Simulation summary

Task: estimate the GGA-PBE result for a Cu2ScN2I(100) slab in I-4m2 (8.1 Å film).
Answer: surface energy 0.53 J/m2

Task: estimate the GGA-PBE result for Sr4Zr2SnPbO12 in P4/m.
Answer: density 6.094 g/cm³, mean distance to the nearest neighbour 2.196 Å, lattice constant a 5.833 Å, lattice constant c 8.417 Å, mean distance from Sn to its 6 nearest neighbours 2.090 Å and mean distance from Pb to its 6 nearest neighbours 2.174 Å

Q: What does GGA-PBEsol give for Zn2HfGeO6 in R3?
A: The mean electronic relative permittivity is 4.681, the long-wavelength refractive index (mean over directions) is 2.164 and the birefringence (extraordinary less ordinary index) is -0.032.

Q: What does GGA-PBE give for a SrPdCdGa2(100) slab in P4/nmm (4.4 Å film)?
A: The work function is 3.05 eV.

Q: What does LDA give for a neutral vacancy on the germanium sublattice in GeSi3C3Sn in P3m1 (32-atom cell, from the pure elements) (remark: doubtful: it includes the strain energy of another functional's geometry)?
A: The formation energy is -0.52 eV.

When bulk HfSe2 (1T, P-3m1) is measured, the smallest direct gap is 2.02 eV (reflectivity).
Task: estimate the HSE06@PBE result for a sheet of 1T-HfSe2 (5 layers).
Answer: calculated smallest direct gap 2.322 eV

Task: estimate the r²SCAN result for a neutral Cl vacancy in CaFCl in P4/nmm (under +0.75% of biaxial strain in the (001) plane, 24-atom cell) (remark: doubtful).
Answer: net spin moment of the cell 1 μB

Task: estimate the GGA-PBEsol result for a WC-type NbN(11-20) slab (11.8 Å film) (remark: doubtful: it includes the strain energy of another functional's geometry).
Answer: surface energy 3.17 J/m2

Q: What does PET-OMat-S+D3(BJ) (machine-learned potential) give for an alpha-quartz GeO2(0001) slab (7.5 Å film)?
A: The surface energy is 1.05 J/m2.

Task: estimate the GGA-PBE result for a neutral vacancy on the zinc sublattice (next to 1 S and 3 Se) in Zn2SSe in R3m (28-atom cell, from the pure elements) (remark: doubtful: it includes the strain energy of another functional's geometry).
Answer: formation energy 3.11 eV

Task: estimate the PBEsol+D3 result for KBiO3 in R-3c.
Answer: volume 15.1 Å³/atom

Task: estimate the HSE06@PBE result for a 2H-SiGe(10-10) slab (16.9 Å film, hydrogen-capped).
Answer: electron affinity 3.38 eV

Task: estimate the GGA-PBEsol result for TiW4 in C2/m.
Answer: formation energy -0.08 eV/atom

Task: estimate the LDA result for a neutral copper-on-aluminum antisite in Cu2AlSn in P-6m2 (32-atom cell).
Answer: density of states within about 0.4 eV of the Fermi level 0.363 states/eV per atom

Task: estimate the GGA-PBE result for TiN in I4/mmm.
Answer: density of states within about 0.4 eV of the Fermi level 0.407 states/eV per atom

When CsCl (Pm-3m) is measured, the ionisation energy is 7.71 eV (photoelectric threshold).
Q: What does revPBE give for the (110) surface of alpha-CsCl in Pm-3m (8.6 Å film)?
A: The ionization potential is 5.28 eV.